We ran r2SCAN+rVV10 on La7GeP5 [Cmcm, no. 63] and found that its average volume per atom is 28.9 Å³ per atom.

We ran r2SCAN on lead oxide (PbO2) [C2/m, no. 12] and found that its average volume per atom is 14.7 Å³ per atom. Measurements on PbO2 (P42/mnm) find a volume of 13.87 Å³/atom (diffraction).

We ran r2SCAN on Na3CeU2N6 [C2/m] and found that its average volume per atom is 15.1 Å³ per atom.

We ran r2SCAN+rVV10 on C24H22CoN8O4S2 [P-1, no. 2] and found that its average volume per atom is 10.2 Å³ per atom.

We ran r2SCAN on SmAu2Si2 [I4/mmm] and found that its average volume per atom is 18.7 Å³ per atom.

When intermetallic Mg3Pd12Au [P4/mmm, no. 123] is calculated with r2SCAN, the average volume per atom is 15.2 Å³ per atom.

When intermetallic Cu3Au12Al [P4/mmm, no. 123] is calculated with r2SCAN, the average volume per atom is 16.3 Å³ per atom.

We ran r2SCAN on francium gallium fluoride (Fr3GaF6) [Fm-3m, no. 225] and found that its average volume per atom is 21.9 Å³ per atom.

When rubidium beryllium vanadium selenide (RbBeVSe3) [Cmcm, no. 63] is calculated with r2SCAN, the average volume per atom is 23.8 Å³ per atom.

When intermetallic SrCaSn2 [Pmc21, no. 26] is calculated with r2SCAN, the average volume per atom is 32.7 Å³ per atom.

We ran r2SCAN+rVV10 on potassium lithium bromide (KLiBr2) [Cmcm, no. 63] and found that its average volume per atom is 28.6 Å³ per atom.

We ran r2SCAN+rVV10 on NdErSe3 [Cmcm] and found that its average volume per atom is 26.1 Å³ per atom.

We ran r2SCAN on intermetallic VNiPd [Imm2, no. 44] and found that its average volume per atom is 12.8 Å³ per atom.

We ran r2SCAN on VCoRhPt [Pmmm] and found that its average volume per atom is 13.3 Å³ per atom.

We ran r2SCAN on Li2Ce2As2O [I4/mmm, no. 139] and found that its average volume per atom is 19.9 Å³ per atom.

When intermetallic ZnGaAl4 [Cmcm, no. 63] is calculated with r2SCAN, the average volume per atom is 16.9 Å³ per atom.

We ran r2SCAN+rVV10 on La5PTe5 [C2/m, no. 12] and found that its average volume per atom is 35.2 Å³ per atom.

We ran r2SCAN on rubidium potassium gold oxide (Rb2K2Au2O) [Immm, no. 71] and found that its average volume per atom is 32.3 Å³ per atom.

When intermetallic Ba3Ag2Zn3 [Cmcm, no. 63] is calculated with r2SCAN, the average volume per atom is 30.8 Å³ per atom.

When strontium gallium silicide (Sr3Ga2Si4) [C2/m, no. 12] is calculated with r2SCAN, the average volume per atom is 23.5 Å³ per atom.

When NaPrGeS4 [P21/m, no. 11] is calculated with r2SCAN, the average volume per atom is 24.3 Å³ per atom.

We ran r2SCAN+rVV10 on rubidium cadmium bromide (Rb3Cd2Br7) [I4/mmm, no. 139] and found that its average volume per atom is 34.2 Å³ per atom.

We ran r2SCAN on intermetallic Sc12Ni6Zn [Im-3, no. 204] and found that its average volume per atom is 18.9 Å³ per atom.

We ran r2SCAN+rVV10 on cesium praseodymium actinium telluride (Cs3PrAc2Te6) [C2/m, no. 12] and found that its average volume per atom is 44.3 Å³ per atom.